DFT results

Calculations on the (0001) surface of 4H-Ge (H-terminated 6.6 Å slab) with r²SCAN yield a computed band-gap energy of 1.02 eV.

With GGA-PBEsol, we obtain for Li4V2MoWO8 in P-1, #2 a computed band-gap energy of 0.00 eV.

Calculations on the (100) surface of In2AlP3 in I-4m2 (4.1 Å film) with HSE06@PBE yield a computed band-gap energy of 2.45 eV.

Calculations on the (11-20) surface of Li2Zn2PAs in R3m, #160 (thickness t = 6.2 Å) with GGA-PBE yield a computed band-gap energy of 0.75 eV.

With GGA-PBE, we obtain for a (10-10) slab of TiS (approximately 8 Å thick) a computed band-gap energy of 0.00 eV.

With HSEsol, we obtain for the (110) surface of α-CuInSe2 (thickness t = 6.2 Å) a computed band-gap energy of 1.63 eV. Measurements on bulk CuInSe2 (chalcopyrite, I-42d) find a band gap of 1.0 eV (298 K).

With HSE06, we obtain for the (110) surface of B2 CsH (thickness t = 5.4 Å) a computed band-gap energy of 2.75 eV. Measurements on CsH (Fm-3m) find a band gap of 4.4 eV (at zero pressure).

With PW91, we obtain for the (110) surface of NbP in I41md, #109 (thickness t = 7.1 Å) a computed band-gap energy of 0.00 eV. Measurements on bulk NbP (non-centrosymmetric tetragonal, I41md) find a band gap of 0 eV (metallic, no gap).

Calculations on dhcp Pd in P63/mmc, #194 with r2SCAN+rVV10 yield a computed band-gap energy of 0.00 eV. In the lab, Pd (phase not stated) shows a band gap of 0 eV (a metal, no gap).

With PBE+D3(BJ), we obtain for ZrPbPBr in Pmn21, #31 a computed band-gap energy of 0.00 eV.

Calculations on the (11-20) surface of Cd2SSe in R3m, #160 (thickness t = 8.4 Å) with HSE06@PBE yield a computed band-gap energy of 2.36 eV.

With GGA-PBEsol, we obtain for Y3TlSi in Pm-3m, #221 a computed band-gap energy of 0.00 eV.